ordered Mg0.5Cd0.5Ag(110) slab in Fm-3m, 9.3 Å film; LDA; work function φ 4.27 eV
LiIrGa2, (110) surface slab, about 8 Å thick; RPBE; average DOS within approximately ±0.2 eV of the Fermi level 0.399 states/eV per atom
ZrPtSi2 in Pmn2_1, point defect As_Si (next to 4 Pt, 3 Si and 3 Zr), 25% As; PBEsol; average DOS within approximately ±0.4 eV of the Fermi level 0.487 states/eV per atom
LiAg2(0001) slab in P-3m1, 6.9 Å film; PBE; average DOS within approximately ±0.2 eV of the Fermi level 0.318 states/eV per atom
InGa2P3(110) slab in Cmc2_1, 7.7 Å film; HSE06@PBE; computed energy gap 2.51 eV
L12 YPt3, point defect Pt_Y^×, 32-atom cell; PBEsol (remark: doubtful); average DOS within approximately ±0.4 eV of the Fermi level 0.770 states/eV per atom
Ge-I(110) slab, 4.0 Å film, hydrogen-capped; PBE+D3(BJ); ionisation energy 4.90 eV
LiScS2(11-20) slab in R-3m, 3.7 Å film; optB88-vdW (remark: doubtful: it includes the strain energy of another functional's geometry); surface energy σ 0.86 J/m^2
In2AlP2As(11-20) slab in P3m1, 6.2 Å film; LDA (remark: doubtful: it includes the strain energy of another functional's geometry); surface energy σ 0.83 J/m^2
ordered Zr0.25Ti0.75Si2 in C222, point defect v_Si^× (site 1 of 3), 24-atom cell, from the pure elements; PBEsol; E_form 2.85 eV
ordered WSe1.5S0.5 in Cm, 2D sheet, 2 layers; PBE+D3(BJ); computed energy gap 1.29 eV
alpha-WO3 in P4/nmm; CHGNet 0.3.0 (machine-learned potential); average volume per atom 14.5 Å³/atom; vs lab value: volume = 13.83 Å³/atom (diffraction)